First-principles data

With MACE-MPA-0 (machine-learned potential), we obtain for La3Tl3S3TeSe2 in Cm a volume of 32.4 Å³/atom.
With r²SCAN, we obtain for TaAgCo2 in P4/mmm a volume of 13.8 Å³/atom.
Measurements on MgCl2 (R-3m) find a volume of 21.88 Å³/atom (diffraction). Calculations on α-MgCl2 in R-3m with HSE06+D3 yield a volume of 22.9 Å³/atom.
With OFR2, we obtain for Ti3VAl2C2 in P3m1 a volume of 13.2 Å³/atom.
Calculations on BaAgZn2Ga in Imm2 (at a pressure of 2 GPa) with HSEsol+SOC yield a volume of 21.5 Å³/atom.
Calculations on Ti3SiN2 in P6_3/mmc with r2SCAN+SOC yield a volume of 11.3 Å³/atom.
With r²SCAN, we obtain for chalcopyrite MgSiAs2 (-3% equibiaxial strain in (001)) a volume of 22.9 Å³/atom.
Calculations on KAgC2 in P4/mmm (-0.75% equibiaxial strain in (110)) with HISS yield a volume of 24.1 Å³/atom.
Calculations on Ti2SiGe3 in Amm2 with HSE yield a volume of 15.4 Å³/atom.
With HSE, we obtain for ordered Zn0.5Hg0.5Se in Cm a volume of 26.1 Å³/atom.
With PBEsol+D3(BJ), we obtain for Al2NP in R3m a volume of 14.6 Å³/atom.
Calculations on TiCuAg in P6_3/mmc with optB88-vdW yield a volume of 15.2 Å³/atom.
Calculations on La3Cd2 in I4/mmm with r2SCAN+SOC yield a volume of 31.4 Å³/atom.
With MS-PBEl, we obtain for Cu2ZrP2 in P-3m1 (+3% uniaxial deformation along [0001]) a volume of 15.6 Å³/atom.
With LDA, we obtain for Cd2Pb2P3Sb in C2 a volume of 27.4 Å³/atom.
With r²SCAN, we obtain for SrRhGe3 in I4mm (at a pressure of 10 GPa) a volume of 18.4 Å³/atom.
Calculations on PbLaAuSeTe2 in Cmcm with GGA-PBEsol yield a volume of 28.4 Å³/atom.
With r²SCAN, we obtain for ScHfC2 in P6_3/mmc a volume of 12.6 Å³/atom.
In experiments on unstrained CoB (Pnma), the volume is 7.86 Å³/atom (diffraction). With r²SCAN, we obtain for CoB in Pnma (-1.5% equibiaxial strain in (010)) a volume of 7.4 Å³/atom.
With MACE-MPA-0 (machine-learned potential), we obtain for La2NCl in R-3m a volume of 21.9 Å³/atom.
With PET-OMat-S (machine-learned potential), we obtain for InAl3P3As in Amm2 (at a pressure of 0.5 GPa) a volume of 22.6 Å³/atom.
With HSE, we obtain for RbKNaRhH6 in P3m1 a volume of 17.4 Å³/atom.
With OFR2, we obtain for Heusler HfRh2Al a volume of 15.1 Å³/atom.
With PET-OMAD-S+D3(BJ) (machine-learned potential), we obtain for chalcopyrite CdSnAs2 in I-42d (+1% uniaxial deformation along [110]) a volume of 27.2 Å³/atom.